Simulation summary

formula & symmetry & method & result & experiment \\
\hline
Ba2Au3Zn & Fmmm & DFT-r2SCAN & CIE L* 77; CIELAB a* -3; color parameter b* 6; chroma (C*ab) 7 & - \\
CsTb(CO3)2 & C2/c & DFT-r2SCAN & electron effective mass along a direction 9° from [100] 0.87 m_e; electron effective mass along [010] 1.1 m_e; electron effective mass at 9° from the normal to the ab plane 1.8 m_e & - \\
CaMg5Ni2 & Immm & DFT-r2SCAN & imaginary part of the interband dielectric function at 3 eV 6.1; imaginary part of the interband dielectric function at 5 eV 2.5 & - \\
GeTeSe & P1 & r2SCAN+rVV10 shifted to the HSE06 gap & 589 nm refractive index along an indicatrix axis inclined at 16° to a 2.90; RI at 589 nm (28° from the c axis) 3.89; index of refraction at 589 nm along a principal axis tilted 22° from b 4.22 & - \\
Ag4SeF3 & I4/mmm & DFT-r2SCAN & CIE L* 41; CIELAB a* 5; color parameter b* -8; chroma (C*ab) 9 & - \\
Tl3ThNp2Te6 & C2/m & r2SCAN+rVV10 & cell volume per atom 35.4 Å³ per atom & - \\
Ca8RhAg2 & C2/m & DFT-r2SCAN & nearest-neighbour Ca–Rh distance 2.95 Å; nearest-neighbour Ca–Ag distance 3.05 Å & - \\
Sr2PdPt3In4 & P-4m2 & DFT-r2SCAN & unscreened Drude ħω_p 4.52 eV; lowest bare plasma energy over all polarisations 3.36 eV; lowest plasmon energy 10.63 eV; localized surface plasmon resonance quality factor −ε1/ε2 at 633 nm 0.72; absorptance averaged over the solar spectrum in the opaque limit 33 %; luminous transmittance of a 10 nm thick film 37 % & - \\
C20H20N2O6 & P-1 & r2SCAN+rVV10 & cell volume per atom 8.6 Å³ per atom & volume = 9.17 Å³/atom (150 K, diffraction) \\
ordered K2NaAs0.5P0.5 & P-6m2 & r2SCAN+rVV10 & energy spacing of the two uppermost valence bands 0.00 eV & - \\
NaEuS2 & R-3m & DFT-r2SCAN & shear modulus 26.3 GPa; E-modulus 65.2 GPa; Poisson's ratio σ 0.24; crystal density 4.17 g cm⁻³; bulk modulus of elasticity 40.7 GPa; universal anisotropy 0.41 & - \\
Na2SrSnS4 & R3c & DFT-r2SCAN & in-plane electron effective mass m*ab 0.43 m_e; c-axis electron effective mass 0.52 m_e & - \\